Calculations on CoPt2Ni2 (R3m) with r2SCAN yield a lattice constant a of 2.653 Å and a c of 31.88 Å. Calculations on a Te-on-S substitution (Te_{S}) (site 2 of 3) in BeZn5S3Se3 (Cm) (1-in-9 replacement) with r2SCAN yield a lattice constant a of 16.90 Å, a b-axis length of 3.871 Å, a c of 7.762 Å, an average distance from the impurity site to the 4 nearest atoms of 2.551 Å and an atomic volume change ΔΩ/Ω0 of 2.209 %. Calculations on the (11-20) face of InAl3P2Sb2 (P3m1) (10.4 Å thick film) with HSE06 yield a mean nearest-neighbor separation of 2.480 Å, a distance between the top and bottom atomic planes of the slab of 9.236 Å and a shortest nearest-neighbor distance of 2.306 Å. Calculations on a Zr-on-Ti substitution (Zr_{Ti}) in TiGaAl (I41/amd) (1-in-8 replacement) with PET-OMat-S (machine-learned potential) yield a substitutional energy of -0.1 eV. With r²SCAN+rVV10, we obtain for a P-on-S substitution (P_{S}) in NiRh2S4 (I41/amd) (1-in-16 replacement) (remark: doubtful: it includes the strain energy of another functional's geometry) a substitutional energy of 0.5 eV. With r2SCAN, we obtain for the (110) surface of Ti2MoAu (Fm-3m) (4.5 Å film) a density of electronic states g(E) within roughly 0.2 eV on either side of the Fermi level of 0.977 states/eV per atom. Calculations on a neutral Ba vacancy (V_{Ba}) in Ba3Cr2S6 (R-3c) (44-site supercell) with r²SCAN+rVV10 (remark: not the ground state) yield a net spin magnetization integrated over the cell of 22 Bohr magnetons and a largest on-site spin moment of 2.903 Bohr magnetons. With HSE06, we obtain for a Ni-on-Au substitution (Ni_{Au}) in LaAuBi2 (P4/nmm) (1-in-8 replacement) a density of electronic states g(E) within roughly 0.4 eV on either side of the Fermi level of 0.332 states/eV per atom. With optPBE-vdW, we obtain for a S-on-P substitution (S_{P}) (next to 2 Al and 2 In) in In4Al2N3P3 (Cm) (1-in-9 replacement) (remark: doubtful: it includes the strain energy of another functional's geometry) a substitutional energy of -1.5 eV. Calculations on the (001) surface of Sc3Zr2Co2 (C2/m) (22.3 Å film) with PBEsol yield a surface energy σ of 1.6 J m⁻². Calculations on ScAgTe2 (P-421m) with r2SCAN yield a lattice constant a of 6.931 Å and a c of 4.483 Å. With SevenNet-0 (machine-learned potential), we obtain for the (11-20) face of Co6PdNi (P3m1) (3.8 Å thick film) a surface energy σ of 2.2 J m⁻². Calculations on a Cl-on-S substitution (Cl_{S}) (next to 3 W) in a sheet of TaW2SnS8 (1-in-32 replacement) with r²SCAN+SOC yield a density of electronic states g(E) within roughly 0.4 eV on either side of the Fermi level of 0.250 states/eV per atom. With HSE06, we obtain for the (100) surface of CrPd8 (I4/mmm) (12.3 Å film) (remark: not the ground state; doubtful) a work function Φ of 4.6 eV. Calculations on the (010) face of Ba2MgAl2As4 (C2/m) (8.1 Å thick film) with r2SCAN yield an ionization energy of 3.5 eV. Calculations on CdZn4S5 (Imm2) with r2SCAN yield a hole effective mass (harmonic mean over directions) of 0.470 m_e. With HSE03, we obtain for the (110) surface of VPd2Zn (P4/mmm) (5.8 Å film) a calculated bandgap energy of 0.0 eV. Calculations on a P-on-S substitution (P_{S}) (next to 3 W) in W3VS6Se2 (Imm2) (1-in-12 replacement) with r²SCAN+D3(BJ) yield a substitutional energy of 2.0 eV. With r2SCAN, we obtain for Ti4AuC2As (P-6m2) a density of electronic states g(E) within roughly 0.4 eV on either side of the Fermi level of 0.613 states/eV per atom. In experiments on InSb (F-43m), the band gap is 0.18 eV (zincblende, 298 K). With HSE06, we obtain for InSb a calculated largest spacing between adjacent energy levels near the Fermi level of 0.427 eV and a calculated HOMO-LUMO gap of 0.427 eV. Calculations on Ag5Cu2 (C2/m) with r2SCAN yield a shortest nearest-neighbor distance of 2.467 Å. In the lab, MgZn2O3 (alloy, P63mc) shows a band gap of 3.99 eV (film, optical transmission). Calculations on MgZn2O3 (P3m1) with r2SCAN yield a calculated largest spacing between adjacent energy levels near the Fermi level of 1.700 eV and a calculated HOMO-LUMO gap of 1.700 eV. With rMGGAC, we obtain for the (110) surface of RuPtP (F-43m) (7.8 Å film) a calculated bandgap energy of 0.0 eV. Calculations on InAl5P5Sb (Cm) with HSE06 yield a calculated largest spacing between adjacent energy levels near the Fermi level of 1.422 eV and a calculated HOMO-LUMO gap of 1.422 eV.